Simulation summary

| Formula | Space group | Case | Method | Remark | Result | expt. |
|---|---|---|---|---|---|---|
| InB$_2$N$_3$ | Amm2 | - | revPBE | doubtful | hole mass (harmonic mean over directions) 0.713 m_e | - |
| Ni$_2$Ge$_2$O$_7$ | C2/m | - | PBE+U | - | lattice constant a 6.051 Å; lattice constant b 8.741 Å; lattice constant c 4.952 Å; β of the conventional cell 98.00 ° | - |
| HfSi$_2$ | Fm$\bar{3}$m | - | MACE-MPA-0 (machine-learned potential) | - | formation energy 0.23 eV per atom | - |
| Ga$_3$BAs$_4$ | P$\bar{4}$3m | - | GFN1-xTB (tight binding) | - | bulk modulus 69 GPa | - |
| CdHgSSe | P3m1 | -1% biaxial strain in the (0001) plane | DFT-LDA | - | lowest optical phonon at the zone centre (negative if imaginary) 26.58 cm⁻¹ | - |
| AgZn$_2$GaS$_4$ | Pmn2$_1$ | - | SevenNet-l3i5 (machine-learned potential) | - | lowest optical phonon at the zone centre (negative if imaginary) 44.16 cm⁻¹ | - |
| BaEuSi4 | P-3m1 | - | PET-OMat-S (machine-learned potential) | - | elastic constant C44 47.46 GPa | - |
| GaAl$_4$P$_5$ | R3m | +1% biaxial strain parallel to (0001) | DFT (PBEsol) | - | hole mass (harmonic mean over directions) 0.319 m_e; energy relative to the unstrained cell 2.302 meV/atom; mean in-plane stress, positive in tension 1.834 GPa | - |
| GeSi$_3$ | Cmcm | uniaxial [001] strain of +4.5% | GFN1-xTB (tight binding) | - | energy relative to the unstrained cell 14.89 meV/atom; uniaxial stress, positive in tension 4.550 GPa | - |
| La2SSe2 | P-6m2 | -0.5% biaxial strain in the (10-10) plane | PET-OMat-S+D3(BJ) (machine-learned potential) | - | volume 33.7 Å³ per atom | - |
| Mo$_2$GeSi$_3$ | Amm2 | uniaxial ε_[100] = +1.6%, ε$_⊥$ = 0 | r2SCAN meta-GGA | - | mean distance to the nearest neighbour 2.600 Å; shortest distance from Mo to its first shell of neighbours 2.607 Å; longest distance from Mo to its first shell of neighbours 2.707 Å | - |
| Rb$_5$CuSe$_3$ | P$\bar{6}$2m | +2% biaxial strain parallel to (11$\bar{2}$0) | DFT (PBE) | - | lowest optical phonon at the zone centre (negative if imaginary) 26.82 cm⁻¹ | - |
| TaW2N3 | P-62c | - | DFT (PBE) | - | volume 10.5 Å³ per atom | - |
| W$_2$SSe$_3$ | P$\bar{3}$m1 | - | PBE+D3(BJ) | - | volume 19.2 Å³ per atom | - |
| LaNbO$_4$ | P$\bar{4}$m2 | - | DFT (PBE) | - | volume 12.9 Å³ per atom | LaNbO4 (C2/c): volume = 13.95 Å³/atom (diffraction) |
| Tl$_4$AsF | R$\bar{3}$m | uniaxial [11$\bar{2}$0] strain of +3% | DFT (PBEsol) | - | lattice constant c 18.33 Å; density 9.899 g/cm³; mean distance to the nearest neighbour 2.687 Å; shortest distance from Tl to its first shell of neighbours 2.471 Å; longest distance from Tl to its first shell of neighbours 3.176 Å | - |